Computed values

According to PET-OMat-S (machine-learned potential), the (010) surface plane of La4AuBr5 (C2/m) (film 6.1 angstroms in thickness) has a surface energy γ of 0.42 J/m2. Experimentally, bulk SiO2 (P42/mnm) has an optical gap of 8.75 eV (single crystal, 290 K, optical absorption threshold). According to r2SCAN+D3(BJ), the (001) surface of stishovite (SiO2) (P42/mnm) (9.4 Å film) has a calculated smallest direct gap of 3.408 eV. According to r2SCAN+D3(BJ), the (010) surface plane of Al3B2P4As (Cm) (film 3.6 angstroms in thickness) has an ionization potential (IP) of 5.80 eV. At the HSE06 level, a V_N (q = 0) center (site 3 of 3) in In6N5As (Cm) (36-site supercell) shows a calculated width of the largest electronic gap close to EF of 0.813 eV and a calculated ε(lowest unoccupied) − ε(highest occupied) of 0.000 eV. As measured, AgAlTe2 (I-42d) has a band gap of 2.27 eV (chalcopyrite, direct). According to HSE06+SOC, chalcopyrite silver aluminum ditelluride has a calculated width of the largest electronic gap close to EF of 1.940 eV and a calculated ε(lowest unoccupied) − ε(highest occupied) of 1.940 eV. At the HSE06 level, the (110) surface plane of Y5InAl4 (P4/mmm) (film 10.1 angstroms in thickness) (remark: doubtful: it includes the strain energy of another functional's geometry) shows a surface energy γ of 1.09 J/m2. At the r2SCAN level, the (110) surface plane of AuBi (Fm-3m) (film 10.3 angstroms in thickness) shows a DOS within ~0.2 eV of EF of 0.608 states/eV per atom. At the r2SCAN level, the (11-20) surface plane of CoRhF6 (R-3) (film 7.4 angstroms in thickness) shows a mean NN distance of 1.881 angstrom, a z_max − z_min of the slab's atomic positions of 7.856 angstrom and a minimum interatomic distance of 1.722 angstrom. At the vdW-DF-cx level, the (010) surface plane of NiWO4 (nickel tungsten oxide) (P2_1/c) (film 4.7 angstroms in thickness) shows an electron affinity χ of 6.23 eV. At the HSE06 level, the (110) surface plane of Ti5Ni3 (P4/mmm) (film 6.3 angstroms in thickness) shows a DOS within ~0.2 eV of EF of 0.705 states/eV per atom. According to PBEsol, a Mn_Ta center in D022 tantalum trialuminide (dopant: Mn, 11.1%) has a DOS within ~0.4 eV of EF of 0.212 states/eV per atom, a spin polarisation in the vicinity of the Fermi level of 5.16 %, a total magnetization of the cell of 1.958 μB and a maximum atom-resolved spin moment of 2.136 μB. At the HSE06 level, Cs3ReO5 (Cmcm) shows an a-axis length of 9.763 angstrom, a unit cell dimension b of 8.976 angstrom and a lattice constant c of 9.114 angstrom. At the HSE12 level, the (110) surface of Pd4In3Al (P4/mmm) (6.6 Å film) shows a calculated band-gap energy of 0.00 eV. At the optB88-vdW level, a Re_Y center in YB6 (yttrium hexaboride) (Pm-3m) (1 of 8 replaced) shows a DOS within ~0.4 eV of EF of 0.132 states/eV per atom. According to PBEsol, Pt4PdCu4 (I4/mmm) has a calculated band-gap energy of 0.00 eV. According to r2SCAN+SOC, the (0001) surface of Pt2Au (P-3m1) (20.9 Å film) has a DOS within ~0.2 eV of EF of 0.997 states/eV per atom. According to PBEsol, a Co_Ga (q = 0) center in Sc4Co3Ga (P4/mmm) (32-site supercell, all Δμ = 0 relative to the elemental phases) has a defect formation enthalpy ΔHf of 1.00 eV. At the PBEsol level, PdCu2Al (F-43m) shows a softest optical mode frequency at q = 0 (negative if unstable) of 147.2 cm^-1. At the r2SCAN level, a La_Ca center in α-ThSi2-type calcium disilicide (1 of 10 replaced) shows a DOS within ~0.4 eV of EF of 0.258 states/eV per atom. At the SevenNet-l3i5+D3(BJ) (machine-learned potential) level, Cu2SnCl6 (R3) shows a G_Hill of 7.44 GPa, a Young's modulus (Voigt–Reuss–Hill average) of 19.67 GPa, a C11 of 40.65 GPa, a C12 of 23.41 GPa, a C13 of 7.40 GPa and a C33 of 22.62 GPa. At the SevenNet-l3i5+D3(BJ) (machine-learned potential) level, Ta3O7F (Cmmm) shows a volume of 12.3 Å³/atom. According to HSE06, the (100) surface of LuAu3 (Pmmn) (7.4 Å film) has a work function Φ of 4.13 eV. At the HSE06 level, the (11-20) surface plane of InAl3As2Sb2 (P3m1) (film 6.4 angstroms in thickness) shows a mean NN distance of 2.548 angstrom, a z_max − z_min of the slab's atomic positions of 5.217 angstrom and a minimum interatomic distance of 2.408 angstrom. According to r2SCAN, LiCuGa2Se4 (I-42m) has an a-axis length of 5.541 angstrom and a lattice constant c of 11.62 angstrom.